Computed values

formula  space group  system  observed  theory  remark  atomic volume [Å³ per atom]
orthorhombic AlMn2O3F  Pnma, orthorhombic  -  -  PBE+U  -  13.2
rhombohedral B2NP  R3m, rhombohedral  ε_biax = +1.6% in the (11-20) plane  -  PET-MAD-S 1.6 (machine-learned potential)  -  9.0
CuPt-type GaCuS2  -  -  GaCuS2 (I-42d): volume 18.72 Å³/atom (diffraction)  GGA-PBE  -  17.9
orthorhombic AlAg  Cmmm, orthorhombic  external pressure of 10 GPa  AlAg (R-3m) at ambient pressure: volume 17.18 Å³/atom (diffraction)  EAM (force field)  doubtful: it relaxed to a cell whose proportions differ from the given one's by over 8%  15.8
AuCu3-type In3Sc  Pm-3m, cubic  -  volume 22.18 Å³/atom (diffraction)  CHGNet 0.3.0 (machine-learned potential)  -  23.9
rhombohedral BiSr6Na2SbO12  R-3, rhombohedral  -  -  SevenNet-l3i5 (machine-learned potential)  -  15.5
trigonal Sn2Si5Ge  P3m1, trigonal  ε_[11-20] = -0.5%, uniaxial  -  MACE-MPA-0 (machine-learned potential)  -  24.3
Au4In3Sn  Pmm2  -1.5% biaxial strain in the (010) plane  -  GGA-PBE  -  22.0
alpha-Si3N4  -  ε_biax = +1% in the (0001) plane  unstrained Si3N4 (P31c): volume 10.49 Å³/atom (diffraction)  GGA-PBEsol  -  10.8
orthorhombic Ir4YSrC4  F222, orthorhombic  external pressure of 6 GPa  -  PET-MAD-S 1.6 (machine-learned potential)  -  13.9
MgCd2S2Se  P3m1  -  -  SevenNet-0 (machine-learned potential)  -  26.4
monoclinic Ge4SSe3  Pm, monoclinic  -  -  rev-vdW-DF2  -  22.8